Relaxed structures from a DFT study of interstitial N in PbTiO3 (P4mm)

They can include metastable forms and reference structures, such as a clean host or a free molecule. Learned potentials proposed many of the starting structures, and made any amorphous part.

A periodic cell (NO36Pb12Ti12, charge +5), relaxed in r2SCAN with forces of up to 0.23 eV/Å left:
61
Lattice="7.6846 -3.8423 4.4826 3.8423 7.6846 -4.4826 -3.8423 7.6846 4.4826" pbc="T T T"
O 3.872 5.79 -3.081
O 5.564 7.55 -2.234
N 5.331 7.072 -1.083
O 5.512 5.83 -0.991
O 2.344 6.192 -0.685
O 2.271 9.237 -0.607
O 1.959 1.885 -0.516
Pb 3.801 3.848 0.088
Pb 7.664 3.823 0.133
Pb -0.038 7.658 0.072
Pb 3.639 7.728 0.478
Ti 1.975 13.21 1.365
O 9.628 3.889 1.48
O 1.927 11.44 1.548
O 0.059 1.904 1.573
O 3.818 5.864 1.646
O 3.812 9.548 1.649
O 5.781 0.045 1.7
O 3.782 1.832 1.711
O 1.955 3.911 1.708
O 5.652 3.88 1.722
O 0.022 5.772 1.71
O 5.681 7.673 1.665
O -0.013 9.596 1.688
O 7.703 2.018 1.771
O 7.69 5.774 1.811
O 1.874 7.695 1.811
Ti 9.743 2.017 2.047
Ti 1.942 2.083 2.124
Ti 9.71 5.697 2.113
Ti 5.78 1.943 2.184
Ti 5.795 5.749 2.216
Ti 1.824 9.623 2.183
Ti 5.793 9.608 2.163
Ti 1.885 5.76 2.25
O 5.763 -1.848 3.888
O 1.885 2.044 3.887
O 5.715 9.587 3.92
O 1.858 9.673 3.937
O 5.76 1.905 3.959
O 1.92 5.74 4.001
O -1.841 5.84 3.987
O 5.732 5.769 3.978
Pb 0.197 3.659 4.434
Pb 7.634 -0.007 4.526
Pb 7.465 7.569 4.469
Pb 0.186 7.809 4.474
Pb 3.872 3.871 4.633
Pb 3.988 0.058 4.69
Pb 3.871 7.725 4.68
O 5.823 -0.012 6.236
O 1.867 3.835 6.235
O 5.77 3.821 6.238
O -0.058 5.856 6.152
O 3.865 1.883 6.274
O 3.839 5.761 6.265
O 5.796 7.733 6.252
Ti 5.816 1.944 6.642
Ti 1.875 5.808 6.598
Ti 5.746 5.774 6.684
Pb 3.677 3.968 8.769

A periodic cell (NO36Pb12Ti12, charge +4, atomic moments summing to 0.9 μB), relaxed in r2SCAN with forces of up to 0.25 eV/Å left:
61
Lattice="7.6846 -3.8423 4.4826 3.8423 7.6846 -4.4826 -3.8423 7.6846 4.4826" pbc="T T T"
O 3.847 5.772 -2.855
Ti 5.767 5.808 -2.44
O 5.761 5.825 -0.667
O 1.989 5.826 -0.594
O 1.937 9.57 -0.589
O 2.044 1.956 -0.47
Pb 3.899 4.058 -0.095
Pb 7.617 3.852 0.054
Pb 0.016 7.696 0.136
Pb 3.78 7.698 0.12
Pb 0.035 11.471 0.122
Pb 3.797 11.483 0.107
Pb 7.665 7.515 0.247
Ti 1.651 1.925 1.398
O 1.964 0.04 1.518
O -0.115 1.921 1.533
O 1.931 3.833 1.517
O 3.84 5.776 1.637
O 5.658 0.048 1.715
O 7.7 1.909 1.739
O 5.665 3.816 1.672
O 9.585 3.838 1.65
O -0.014 5.749 1.713
O -0.02 9.596 1.74
O 1.903 11.518 1.703
O 7.609 5.708 1.763
O 1.923 7.67 1.753
O 5.758 7.669 1.777
O 3.844 9.608 1.766
Ti 9.631 1.944 2.121
Ti 1.924 5.696 2.107
Ti 9.524 5.714 2.143
Ti 5.888 1.956 2.153
Ti 5.678 5.718 2.217
Ti 1.92 9.595 2.217
Ti -1.87 9.665 2.197
O 3.672 1.988 2.274
Ti 5.725 9.56 2.254
O 1.923 1.993 3.502
N 3.199 2.023 3.469
O 5.587 -1.887 3.925
O 5.879 1.991 3.919
O 1.978 5.659 3.886
O 5.601 5.649 3.994
O -1.888 5.688 3.959
O 1.864 9.602 3.981
O 5.726 9.602 4.015
Pb 0.09 7.489 4.403
Pb 7.515 11.354 4.431
Pb 7.507 0.197 4.468
Pb 3.835 7.666 4.594
Pb 3.91 3.974 4.914
O 0.005 5.726 6.085
O 5.71 -0.011 6.166
O 1.948 3.825 6.212
O 5.773 7.675 6.228
O 3.826 1.944 6.295
O 5.739 3.861 6.279
O 3.831 5.807 6.29
Ti 5.744 1.882 6.682
Ti 1.85 5.797 6.655

A periodic cell (NO36Pb12Ti12, charge +5), relaxed in r2SCAN with forces of up to 0.19 eV/Å left:
61
Lattice="7.6846 -3.8423 4.4826 3.8423 7.6846 -4.4826 -3.8423 7.6846 4.4826" pbc="T T T"
Pb 3.787 7.73 -4.323
O 3.802 5.834 -2.607
Ti 5.79 5.838 -2.273
Ti 2.025 9.619 -2.193
O 1.561 2.248 -0.581
O 1.462 5.412 -0.626
O 5.842 5.813 -0.45
O 2.016 9.691 -0.444
Pb 3.635 3.684 -0.055
Pb 7.725 3.683 -0.116
Pb 3.742 7.932 0.054
Pb 0.02 7.486 0.178
Pb 3.862 11.602 0.182
Pb 0.102 11.766 0.238
Pb -0.054 3.826 0.303
Ti 5.49 5.762 1.422
O 5.791 0.047 1.491
O 7.694 1.937 1.466
O 3.7 5.724 1.546
O 5.819 3.884 1.57
O 5.724 7.684 1.587
O 1.9 0.047 1.741
O 3.841 1.958 1.702
O 1.816 3.835 1.659
O -0.069 5.677 1.717
O 1.851 7.673 1.731
O 3.837 9.64 1.715
O 0.006 1.95 1.784
O 9.491 3.929 1.807
O 1.931 11.626 1.796
O -0.047 9.7 1.884
Ti 5.817 1.943 1.989
Ti 9.509 1.881 2.11
Ti 5.774 9.603 2.095
Ti 1.958 1.932 2.217
Ti 1.855 5.772 2.184
Ti 1.849 9.651 2.153
O 7.519 5.851 2.283
O 5.774 5.79 3.514
N 7.045 5.846 3.493
O 6.179 -1.515 3.82
O 6.004 1.678 3.771
O 1.919 5.745 3.93
O 5.779 9.636 3.865
O 1.989 9.677 3.913
O 1.964 1.957 3.98
O -1.975 5.824 3.997
Pb 3.971 0.187 4.445
Pb 3.841 7.731 4.383
Pb 3.803 3.854 4.58
Pb -0.024 7.674 4.596
O 3.886 5.811 5.969
O 5.747 7.715 6.049
O 3.873 1.913 6.131
O 5.744 -0.025 6.153
O 1.986 3.908 6.217
O 5.771 3.876 6.24
O 0.022 5.864 6.272
Ti 2.028 5.875 6.535
Ti 5.701 5.845 6.629
Ti 5.695 1.994 6.718

A periodic cell (NO69Pb23Ti23, charge +5), relaxed in r2SCAN with forces of up to 0.18 eV/Å left:
116
Lattice="-11.5269 3.8423 0 0 -11.5269 4.4826 -3.8423 7.6846 8.9651" pbc="T T T"
Ti -9.547 1.653 1.339
O -11.497 1.922 1.383
O -1.858 0.018 1.491
O -9.588 -0.089 1.554
O -7.731 1.992 1.62
O -1.893 -3.813 1.741
O -5.803 -0.001 1.652
O -3.797 -1.864 1.768
O -3.797 1.874 1.765
Ti -1.793 -1.853 2.037
Ti -9.608 -2.008 2.076
Ti -5.753 1.916 2.104
Ti -1.836 1.859 2.094
Ti -5.731 -1.919 2.169
O -9.824 3.726 2.202
N -10.113 3.246 3.343
O -9.894 2.015 3.46
O -9.598 -1.914 3.837
O -1.529 -1.533 3.789
O -9.597 -5.815 3.927
O -5.76 -5.773 3.933
O -1.908 -5.771 3.941
O -5.83 -1.878 3.931
O -1.614 1.58 3.867
O -5.796 1.917 3.861
O -9.709 5.927 3.889
Pb -7.464 -7.603 4.424
Pb -11.538 -3.784 4.539
Pb -7.691 -3.793 4.536
Pb -7.675 -0.048 4.53
Pb -7.532 3.911 4.541
Pb -3.776 -7.71 4.627
Pb -3.89 -3.905 4.617
Pb -11.601 -0.045 4.572
Pb -3.892 -0.002 4.56
Pb -3.85 3.878 4.589
Pb -11.78 3.916 4.952
O -11.477 -5.782 6.044
O -9.733 3.849 6.03
O -5.735 -7.688 6.136
O -7.718 -1.858 6.131
O -5.803 0.014 6.125
O -9.67 0.078 6.143
O -11.571 2.014 6.116
O -7.744 1.986 6.13
O -5.759 3.843 6.103
O -7.697 5.719 6.12
O -7.762 -5.877 6.199
O -3.843 -5.739 6.191
O -5.83 -3.859 6.165
O -9.596 -3.756 6.168
O -1.906 -3.831 6.162
O -11.538 -1.899 6.169
O -3.866 -1.929 6.168
O -3.869 1.933 6.171
O -11.588 5.738 6.165
O -13.452 7.696 6.218
O -1.889 -7.717 6.267
O -13.527 3.848 6.251
Ti -9.557 5.768 6.544
Ti -5.785 -5.781 6.612
Ti -9.626 -5.555 6.619
Ti -5.803 -1.921 6.606
Ti -9.627 -1.827 6.633
Ti -5.823 1.905 6.577
Ti -5.76 5.781 6.6
Ti -1.923 -5.79 6.662
Ti -1.997 -1.982 6.682
Ti -9.599 1.946 6.654
Ti -13.549 5.824 6.706
O -5.811 1.932 8.34
O -9.587 5.742 8.317
O -5.764 -5.822 8.378
O -13.465 -1.903 8.419
O -9.612 -1.888 8.389
O -5.809 -1.916 8.364
O -13.487 1.855 8.43
O -9.607 1.96 8.406
O -13.496 5.756 8.446
O -5.805 5.755 8.356
O -13.387 9.653 8.431
Pb -4.055 3.678 8.932
Pb -11.303 7.466 8.898
Pb -11.514 -3.823 9.048
Pb -7.688 -3.782 9.046
Pb -3.85 -3.838 9.067
Pb -11.514 0.004 9.08
Pb -7.681 0.029 9.082
Pb -3.873 -0.044 9.077
Pb -11.512 3.793 9.089
Pb -7.695 3.883 9.119
Pb -7.685 7.69 9.053
O -7.699 -1.935 10.649
O -3.864 1.907 10.635
O -11.501 5.736 10.607
O -3.831 -5.779 10.666
O -9.652 -3.852 10.67
O -5.781 -3.849 10.673
O -11.538 -1.906 10.669
O -3.86 -1.948 10.683
O -13.465 -0.026 10.678
O -9.609 0.01 10.692
O -5.781 0.002 10.669
O -11.518 1.915 10.687
O -7.675 1.942 10.686
O -13.459 3.797 10.664
O -9.586 3.855 10.692
Ti -13.419 -1.913 11.082
Ti -9.594 -1.905 11.113
Ti -5.783 -1.897 11.092
Ti -13.443 1.893 11.13
Ti -9.584 1.935 11.118
Ti -5.769 1.929 11.142
O -9.598 -1.898 12.878
O -5.755 -1.922 12.866
Pb -3.989 -3.734 13.271

A periodic cell (NO69Pb23Ti23, charge +5), relaxed in r2SCAN:
116
Lattice="-11.5269 3.8423 0 0 -11.5269 4.4826 -3.8423 7.6846 8.9651" pbc="T T T"
Pb -11.559 3.87 0.133
O -3.852 1.967 1.49
O -3.862 -1.918 1.703
O -9.584 0.038 1.724
O -11.55 1.942 1.705
O -9.624 3.874 1.685
O -7.646 -1.88 1.756
O -5.723 0.037 1.771
O -1.969 0.047 1.772
O -7.651 1.97 1.767
Ti -1.982 1.994 2.031
Ti -5.748 -1.885 2.147
Ti -9.617 1.966 2.113
Ti -5.704 2.018 2.053
Ti -9.575 -1.86 2.178
Ti -1.937 -1.887 2.173
O -2.269 2.228 3.805
O -5.387 2.269 3.815
O -9.604 -5.78 3.865
O -5.782 -5.738 3.858
O -1.937 -5.688 3.877
O -1.954 -1.927 3.934
O -9.637 -1.824 3.932
O -9.648 1.964 3.892
O -9.607 5.779 3.909
O -5.704 -1.913 3.978
Pb -3.877 -7.71 4.383
Pb -7.865 -4.051 4.426
Pb -3.796 -3.988 4.378
Pb -7.92 0.187 4.441
Pb -3.773 0.242 4.412
Pb -11.545 -3.848 4.525
Pb -7.718 -7.698 4.553
Pb -11.584 0.002 4.558
Pb -11.465 3.823 4.577
Pb -7.651 3.896 4.551
Pb -3.84 3.849 4.768
O -3.861 -5.764 5.947
Ti -6.041 -1.923 5.855
O -5.747 -7.656 5.984
O -1.953 -7.654 5.983
O -5.749 -3.811 6.04
O -7.794 -1.895 6.014
O -5.754 0.016 5.976
O -9.635 -3.838 6.117
O -9.606 0.033 6.139
O -7.67 1.96 6.138
O -3.83 1.964 6.124
O -5.703 3.842 6.12
O -7.68 -5.751 6.169
O -11.567 -5.724 6.214
O -2.029 -3.799 6.219
O -11.612 -1.881 6.223
O -2.002 -0.018 6.168
O -11.49 1.943 6.178
O -9.624 3.848 6.174
O -7.669 5.747 6.154
O -3.824 5.682 6.176
O -11.557 5.772 6.165
O -13.502 7.663 6.158
Ti -5.734 -5.774 6.495
Ti -2.03 -5.812 6.527
Ti -9.631 -5.751 6.631
Ti -9.716 -1.922 6.576
Ti -5.773 1.869 6.598
Ti -9.623 5.76 6.62
Ti -5.793 5.79 6.645
O -3.993 -1.881 6.671
Ti -13.296 1.918 6.663
Ti -9.567 1.935 6.653
Ti -13.422 5.726 6.666
O -5.716 -1.888 7.94
N -4.44 -1.891 7.893
O -2.301 -6.104 8.292
O -5.475 -6.017 8.259
O -9.588 -1.961 8.332
O -13.282 1.932 8.409
O -9.6 1.885 8.414
O -5.762 1.861 8.351
O -13.423 5.752 8.423
O -9.614 5.803 8.378
O -5.784 5.78 8.397
O -13.416 9.589 8.456
Pb -11.552 -3.856 9.037
Pb -7.699 7.667 9.034
Pb -3.739 -4.055 9.119
Pb -7.755 -3.848 9.066
Pb -11.473 0.017 9.088
Pb -7.696 0.024 9.082
Pb -11.501 3.864 9.09
Pb -7.674 3.866 9.078
Pb -3.858 3.903 9.088
Pb -11.496 7.711 9.113
Pb -3.714 0.183 9.183
O -9.579 -3.86 10.592
O -5.703 -3.864 10.604
O -7.644 -1.953 10.624
O -9.596 -0.026 10.63
O -11.523 1.893 10.642
O -7.68 1.91 10.64
O -5.785 3.856 10.646
O -11.531 -1.987 10.659
O -3.825 -1.93 10.666
O -13.445 -0.07 10.657
O -5.729 -0.014 10.658
O -3.823 1.972 10.686
O -13.412 3.865 10.716
O -9.598 3.874 10.674
Ti -9.591 -1.946 11.081
Ti -5.723 -1.932 11.135
Ti -13.478 1.901 11.056
Ti -9.619 1.936 11.063
Ti -5.762 1.938 11.076
Ti -13.388 -1.951 11.183
O -9.616 -1.964 12.836
O -5.727 -1.953 12.891

A periodic cell (NO36Pb12Ti12, charge +5), relaxed in HSE06 with forces of up to 0.21 eV/Å left:
61
Lattice="7.6846 -3.8423 4.4826 3.8423 7.6846 -4.4826 -3.8423 7.6846 4.4826" pbc="T T T"
O 3.864 5.776 -3.08
Ti 2.079 5.862 -2.41
Ti 2.044 9.521 -2.343
O 5.538 7.574 -2.224
N 5.225 7.091 -1.128
O 5.47 5.899 -0.997
O 2.377 6.206 -0.71
O 1.942 1.916 -0.554
O 2.311 9.198 -0.633
Pb -0.058 3.834 0.086
Pb 3.802 3.855 0.131
Pb -0.06 7.657 0.121
Pb 7.677 3.816 0.156
Pb 3.629 7.712 0.521
Ti 1.994 13.185 1.377
O 9.648 3.886 1.478
O 0.058 1.925 1.573
O 3.808 5.877 1.65
O 5.692 7.662 1.615
O 3.812 9.527 1.636
O 1.932 11.441 1.579
O 5.774 0.046 1.687
O 3.77 1.851 1.699
O 1.947 3.925 1.725
O 5.657 3.888 1.714
O 0.004 5.768 1.747
O -0.013 9.599 1.696
O 7.707 2.026 1.751
O 7.7 5.757 1.82
O 1.857 7.692 1.808
Ti 1.949 2.111 2.143
Ti 5.811 9.604 2.133
Ti 5.788 1.95 2.182
Ti 5.815 5.744 2.211
Ti -1.875 5.782 2.201
Ti 1.812 9.614 2.195
Ti 1.863 5.765 2.272
O 5.781 -1.873 3.83
O 5.769 1.914 3.908
O 1.903 2.066 3.871
O 5.742 5.767 3.94
O 5.735 9.593 3.854
O 1.844 9.658 3.916
O -1.86 5.814 4.001
O 1.91 5.75 3.988
Pb 0.207 3.639 4.459
Pb 7.45 7.588 4.493
Pb 0.194 7.815 4.51
Pb 3.898 3.876 4.643
Pb 4.006 0.032 4.712
Pb 3.873 7.738 4.704
O -0.064 5.844 6.144
O 5.82 -0.015 6.24
O 1.879 3.825 6.202
O 3.844 5.761 6.24
O 5.791 7.735 6.24
O 3.879 1.872 6.268
O 5.766 3.805 6.253
Ti 1.891 5.799 6.581
Ti 5.745 5.783 6.691
Pb 3.666 3.952 8.774

A periodic cell (NO36Pb12Ti12, charge +4, net moment 1 μB), relaxed in HSE06 with forces of up to 0.24 eV/Å left:
61
Lattice="7.6846 -3.8423 4.4826 3.8423 7.6846 -4.4826 -3.8423 7.6846 4.4826" pbc="T T T"
O 3.842 5.771 -2.862
Ti 5.754 5.798 -2.426
O 5.734 5.791 -0.7
O 1.992 5.836 -0.622
O 1.917 9.56 -0.616
O 2.012 1.941 -0.463
Pb 3.896 4.063 -0.072
Pb 7.62 3.844 0.079
Pb 3.806 11.492 0.148
Pb 0.007 7.7 0.175
Pb 3.769 7.686 0.159
Pb 0.047 11.472 0.154
Pb 7.664 7.526 0.259
Ti 1.624 1.912 1.404
O 1.966 0.045 1.538
O 1.898 3.835 1.501
O -0.114 1.908 1.556
O 9.583 3.834 1.646
O 3.837 5.75 1.612
O 5.652 0.056 1.712
O 7.712 1.898 1.732
O 5.691 3.804 1.653
O -0.025 5.762 1.715
O 1.939 7.67 1.732
O 1.896 11.511 1.688
O 7.606 5.713 1.761
O 5.745 7.661 1.812
O -0.032 9.586 1.776
O 3.86 9.624 1.758
Ti 9.634 1.955 2.131
Ti 1.923 5.693 2.111
Ti 5.917 1.958 2.166
Ti 5.67 5.696 2.217
Ti 9.507 5.71 2.155
Ti 5.728 9.531 2.249
Ti 1.935 9.587 2.208
Ti -1.859 9.684 2.226
O 3.691 2.044 2.261
N 3.232 2.139 3.428
O 1.992 2.057 3.485
O 1.99 5.661 3.843
O 5.597 -1.898 3.891
O 5.908 1.987 3.893
O 5.549 5.599 3.948
O -1.897 5.693 3.923
O 1.899 9.59 3.928
O 5.731 9.597 3.976
Pb 0.071 7.473 4.434
Pb 7.499 11.345 4.438
Pb 7.517 0.202 4.487
Pb 3.833 7.653 4.611
Pb 3.901 3.971 5.008
O -0.001 5.729 6.095
O 5.715 -0.018 6.183
O 1.966 3.837 6.182
O 5.778 7.662 6.249
O 3.824 1.947 6.27
O 5.721 3.87 6.274
O 3.83 5.817 6.285
Ti 5.747 1.857 6.679
Ti 1.839 5.825 6.664

A periodic cell (NO36Pb12Ti12, charge +5), relaxed in DD-RSH-CAM with forces of up to 0.19 eV/Å left:
61
Lattice="7.6846 -3.8423 4.4826 3.8423 7.6846 -4.4826 -3.8423 7.6846 4.4826" pbc="T T T"
O 3.869 5.765 -3.075
Ti 2.098 5.861 -2.408
Ti 2.045 9.517 -2.335
O 5.546 7.594 -2.244
N 5.218 7.109 -1.165
O 5.47 5.932 -1.027
O 2.393 6.212 -0.716
O 1.929 1.937 -0.555
O 2.322 9.191 -0.637
Pb -0.071 3.835 0.107
Pb 3.806 3.86 0.139
Pb 7.679 3.805 0.183
Pb -0.078 7.651 0.154
Pb 7.857 7.718 0.25
Pb 3.618 7.701 0.52
Ti 1.998 13.174 1.383
O 9.652 3.883 1.486
O 0.053 1.939 1.586
O 3.802 5.888 1.649
O 5.69 7.657 1.595
O 3.817 9.504 1.617
O 1.931 11.439 1.592
O 5.766 0.048 1.679
O 3.771 1.878 1.693
O 7.713 2.017 1.745
O 1.947 3.934 1.728
O 5.664 3.895 1.713
O -0.023 9.588 1.708
O -0.006 5.774 1.771
O 7.708 5.757 1.819
O 1.866 7.692 1.794
Ti 1.943 2.123 2.135
Ti 5.813 9.59 2.125
Ti 5.791 1.953 2.177
Ti -1.881 5.775 2.231
Ti 5.815 5.752 2.207
Ti 1.811 9.615 2.181
Ti 1.855 5.771 2.274
O 5.792 -1.893 3.805
O 1.893 2.073 3.849
O 5.748 9.594 3.833
O 5.771 1.921 3.891
O 5.755 5.769 3.923
O 1.836 9.642 3.893
O -1.871 5.789 4.022
O 1.907 5.757 3.979
Pb 0.215 3.638 4.47
Pb 7.445 7.588 4.515
Pb 0.196 7.819 4.528
Pb 3.902 3.876 4.666
Pb 3.876 7.733 4.717
O -0.068 5.823 6.136
O 5.818 -0.015 6.247
O 1.888 3.812 6.191
O 3.842 5.764 6.23
O 5.792 7.732 6.236
O 3.882 1.87 6.267
O 5.759 3.803 6.268
Ti 1.887 5.793 6.566
Ti 5.74 5.786 6.702
Pb 3.661 3.959 8.793

A periodic cell (NO36Pb12Ti12, charge +4, net moment 1 μB), relaxed in DD-RSH-CAM with forces of up to 0.18 eV/Å left:
61
Lattice="7.6846 -3.8423 4.4826 3.8423 7.6846 -4.4826 -3.8423 7.6846 4.4826" pbc="T T T"
O 3.837 5.764 -2.867
Ti 5.747 5.806 -2.436
O 5.723 5.781 -0.72
O 2.006 5.83 -0.631
O 1.917 9.559 -0.63
O 1.985 1.942 -0.445
Pb 3.891 4.077 -0.054
Pb 7.621 3.844 0.086
Pb -0.007 7.702 0.186
Pb 3.76 7.68 0.174
Pb 0.044 11.47 0.172
Pb 3.807 11.488 0.168
Pb 7.655 7.527 0.273
Ti 1.613 1.913 1.406
O 1.947 0.05 1.534
O 1.884 3.834 1.504
O -0.114 1.908 1.559
O 3.836 5.745 1.618
O 5.673 0.055 1.71
O 7.721 1.893 1.725
O 5.711 3.807 1.656
O 9.582 3.828 1.651
O -0.035 5.773 1.712
O 1.937 7.67 1.719
O 1.897 11.509 1.681
O 7.611 5.723 1.754
O 5.744 7.658 1.825
O -0.033 9.581 1.793
O 3.862 9.623 1.76
Ti 9.631 1.948 2.133
Ti 1.915 5.688 2.105
Ti 9.515 5.709 2.149
O 3.711 2.038 2.234
Ti 5.932 1.96 2.159
Ti 5.671 5.691 2.221
Ti 1.939 9.584 2.215
Ti 5.728 9.523 2.252
Ti -1.859 9.685 2.253
O 2.033 2.057 3.45
N 3.254 2.143 3.383
O 1.969 5.676 3.826
O 5.593 -1.885 3.88
O 5.917 1.983 3.871
O 5.541 5.587 3.94
O -1.892 5.694 3.913
O 1.924 9.588 3.92
O 5.738 9.603 3.968
Pb 0.069 7.465 4.448
Pb 7.504 0.215 4.504
Pb 7.48 11.332 4.459
Pb 3.845 7.649 4.62
Pb 3.904 3.975 5.033
O -0.002 5.737 6.091
O 5.706 -0.011 6.181
O 1.977 3.843 6.182
O 3.82 1.958 6.261
O 5.707 3.873 6.276
O 3.832 5.809 6.29
O 5.778 7.653 6.264
Ti 5.743 1.856 6.681
Ti 1.84 5.833 6.665

A periodic cell (NO36Pb12Ti12, charge +5), relaxed in r2SCAN with forces of up to 0.32 eV/Å left:
61
Lattice="7.6846 -3.8423 4.4826 3.8423 7.6846 -4.4826 -3.8423 7.6846 4.4826" pbc="T T T"
O 3.874 5.782 -3.067
O 5.558 7.553 -2.221
N 5.225 7.068 -1.107
O 5.491 5.857 -0.957
O 2.322 6.185 -0.674
O 2.258 9.243 -0.603
O 1.949 1.9 -0.518
Pb 7.68 3.827 0.117
Pb 3.787 3.856 0.102
Pb -0.038 7.654 0.076
Pb 3.615 7.727 0.497
Ti 1.988 13.209 1.374
O 9.639 3.886 1.481
O 0.061 1.911 1.587
O 5.69 7.664 1.611
O 1.94 11.446 1.589
O 5.788 0.048 1.688
O 3.773 1.824 1.721
O 7.709 2.027 1.748
O 1.959 3.911 1.738
O 5.649 3.886 1.708
O 0.021 5.763 1.723
O 3.804 5.867 1.664
O 3.805 9.546 1.658
O -0.011 9.608 1.704
O 7.697 5.765 1.795
O 1.853 7.697 1.833
Ti 9.746 2.011 2.057
Ti 1.939 2.085 2.143
Ti 9.706 5.7 2.119
Ti 5.81 9.601 2.122
Ti 5.791 1.948 2.164
Ti 5.802 5.752 2.2
Ti 1.82 9.625 2.203
Ti 1.873 5.761 2.275
O 5.795 -1.854 3.864
O 5.776 1.915 3.938
O 1.881 2.038 3.909
O 5.744 9.574 3.882
O 1.907 5.741 4.028
O -1.847 5.819 3.994
O 5.755 5.777 3.963
O 1.846 9.669 3.963
Pb 0.187 3.654 4.448
Pb 7.644 -0.009 4.526
Pb 7.475 7.584 4.473
Pb 0.176 7.811 4.485
Pb 4.012 0.049 4.649
Pb 3.895 3.87 4.618
Pb 3.876 7.727 4.665
O 5.823 -0.015 6.236
O 3.877 1.883 6.245
O 1.873 3.83 6.222
O 5.776 3.821 6.239
O 3.846 5.754 6.242
O -0.06 5.864 6.16
O 5.786 7.733 6.247
Ti 1.894 5.803 6.568
Ti 5.817 1.94 6.652
Ti 5.749 5.78 6.685
Pb 3.68 3.961 8.771
